Simulation summary

Crystal & Space group & System & Theory & Remark & Result & experimental value \\
\hline
LaCoSb$_2$(101) slab & P4/nmm & 11.9 Å thin film & r2SCAN meta-GGA & - & workfunction 4.30 eV & - \\
Ag$_9$In$_2$Ga & P4/mmm & neutral point defect In$_\text{i}$, calculated in a cell of 24 atoms & r2SCAN+SOC & doubtful & mean density of states in a window of roughly ±0.4 eV centred on E$_F$ 0.259 states/eV per atom & - \\
In$_2$Ga$_6$As$_5$Sb$_3$ & P3m1 & point defect Sn$_\text{Sb}$ (next to 1 Ga and 3 In), substituted fraction x = 1/9 & PET-MAD-S 1.6 (machine-learned potential) & - & energy of substitution 0.72 eV & - \\
CuInTeS & P1 & - & B3LYP+SOC & - & volume per atom 27.3 Å³ per atom & - \\
CaLaInSn & F$\bar{4}$3m & neutral point defect Ca$_\text{Sn}$, vs. pure elements, 32 atoms/cell & r2SCAN+SOC & doubtful & formation energy E$_f$ 0.62 eV & - \\
Pt$_5$S$_4$Se$_3$Te$_3$ & P1 & point defect As$_\text{S}$ (site 4 of 4), substituted fraction x = 1/8 & rev-vdW-DF2 & doubtful: it includes the strain energy of another functional's geometry & energy of substitution 0.45 eV & - \\
Sn2GeSi3C2 & Pmm2 & - & MACE-MPA-0 (machine-learned potential) & doubtful: it relaxed to a cell whose proportions differ from the given one's by over 8% & volume per atom 18.1 Å³ per atom & - \\
Nb8Fe & Fmmm & (010) surface, 9.7 Å film & MACE-MPA-0 (machine-learned potential) & - & surface energy σ 2.21 J m-2 & - \\
NaCdSb & P4/nmm & point defect Hg$_\text{Cd}$, substituted fraction x = 1/8 & optB86b-vdW & - & theoretical energy gap between occupied and unoccupied states 0.000 eV & - \\
InGaNb$_2$O$_8$ & P2 & - & SevenNet-0 (machine-learned potential) & - & shear modulus (VRH average) 53.74 GPa; VRH Young's modulus 145.3 GPa; maximum zone-centre vibrational frequency of the computational cell 767.6 cm^-1; formation energy referenced to the P2/c phases of InNbO$_4$ and GaNbO$_4$ 13.68 meV per atom; Poisson's ratio (Hill) 0.352; longitudinal wave velocity of the polycrystalline aggregate 6.361 km/s & - \\
ZrZnInAl & Pmmm & point defect Pb$_\text{In}$, substituted fraction x = 1/8 & DFT (PBEsol) & - & mean density of states in a window of roughly ±0.4 eV centred on E$_F$ 0.291 states/eV per atom & - \\
Sr$_3$Zn$_3$Ga(001) slab & P$\bar{1}$ & 14.6 Å thin film & r2SCAN meta-GGA & - & mean density of states in a window of roughly ±0.2 eV centred on E$_F$ 0.631 states/eV per atom & - \\
NbPd$_6$Sb & P4/mmm & - & DFT (PBEsol) & - & volume per atom 15.4 Å³ per atom & - \\
Ga3Al4P7 & R3 & neutral Al interstitial, 28-atom cell, from the pure elements & PET-OMat-S+D3(BJ) (machine-learned potential) & - & formation energy E$_f$ 3.62 eV & - \\
keatite (silica) & P4$_3$2$_1$2 & point defect As$_\text{Si}$ (site 1 of 2), substituted fraction x = 1/12 & r2SCAN meta-GGA & - & total magnetization of the cell 1 μB; highest spin magnetic moment among all atomic sites 0.231 μB & - \\
Hf6FeSn2 & P-62m & - & HSE06 hybrid DFT & - & mean density of states in a window of roughly ±0.4 eV centred on E$_F$ 0.566 states/eV per atom & - \\
CsLaTe$_2$ & P6$_3$/mmc & neutral point defect Vac$_\text{Te}$, calculated in a cell of 32 atoms & r2SCAN meta-GGA & doubtful: the moment doesn't fit the electron count, so bands are partly filled on this k-mesh & theoretical largest eigenvalue gap in the neighborhood of the Fermi level 1.199 eV; theoretical energy gap between occupied and unoccupied states 0.000 eV & - \\
La3Co3Sb & P63/m & - & SevenNet-0 (machine-learned potential) & - & volume per atom 25.1 Å³ per atom & - \\
AgFeRh$_4$Al$_2$ & P4/mmm & - & DFT (PBEsol) & - & volume per atom 13.7 Å³ per atom & - \\
SrGd$_2$O$_4$ & Fd$\bar{3}$m & - & r2SCAN meta-GGA & - & highest spin magnetic moment among all atomic sites 6.921 μB & SrGd2O4 (Pnma): ordered moment = 6.8 μB (for Gd, 1.6 K, powder neutron diffraction) \\
Hf$_2$Zn$_2$Ga(110) slab & Cmmm & 8.0 Å thin film & SCAN+rVV10 & - & mean density of states in a window of roughly ±0.2 eV centred on E$_F$ 0.811 states/eV per atom & - \\
CoCrO4 & Cmcm & (110) surface, 8.9 Å film & r2SCAN meta-GGA & - & surface energy σ 1.62 J m-2 & - \\
TiCoP & Pnma & - & DFT (PBEsol) & - & heat of formation -1.27 eV per atom & - \\
NaLa2FeO6 & R-3 & - & DD-RSH-CAM & - & theoretical energy gap between occupied and unoccupied states 1.711 eV; highest spin magnetic moment among all atomic sites 3.644 μB & - \\